formula, symmetry, functional, remark, result, measured
rhombohedral Zn3In2Se6, R3, G0W0 with spin-orbit coupling, -, theoretical bandgap 2.09 eV, -
rhombohedral Rb3K3Zn4Sn3Se13 (40-47) surface, R3m, r2SCAN+rVV10, may be polar, surface energy per unit area 0.32 J/m², -
tetragonal Ag3Hg2In3Te8, P-4, r2SCAN+rVV10, -, ⟨γ⟩_Wulff 0.352 J/m²; flatness of the minimum-surface-energy crystal shape 1.11; Wadell sphericity of the Wulff polyhedron 0.92; formation energy at a particle size of 5 nm -0.166 eV atom⁻¹, -
trigonal PbAs2O6, P-31m, r2SCAN, -, formation energy from the elements -1.39 eV atom⁻¹, -
hexagonal Zr3Nb2Ge3 (10-12) surface, P6_3/mcm, r2SCAN, -, surface energy per unit area 2.08 J/m², -
orthorhombic Hf4BN2, Cmcm, r2SCAN, -, formation energy from the elements -1.36 eV atom⁻¹, -
triclinic Gd8Lu7YO24, P-1, r2SCAN, the magnetic order is undecided, maximum local magnetic moment 6.85 Bohr magnetons; magnetisation μ0M 0.00 T; energy of the lowest non-ferromagnetic order relative to the ferromagnetic state -1 meV per magnetic atom, -
cubic ScW2 (111) surface, Fd-3m, r2SCAN, -, WF 2.96 eV, -
monoclinic Ba4Ga2O7, P2_1/c, r2SCAN, -, mean atomic volume 17.5 Å3/atom, volume = 17.47 Å³/atom (diffraction)
orthorhombic Tb4PTe3, Cmmm, r2SCAN, -, mean atomic volume 27.9 Å3/atom, -
monoclinic calcium pyroniobate, -, HSE06, -, theoretical Eg^dir 4.70 eV; theoretical E_gap with SO coupling 4.69 eV; D_calc 4.49 g/cm^3; decomposition energy (negative if stable) -20 meV per atom, density = 4.39 g/cm³; Ca2Nb2O7 (phase not stated): band gap = 4.3 eV (powder)
Sc2CS, P63/mmc, HSE06, -, theoretical bandgap 0.37 eV, -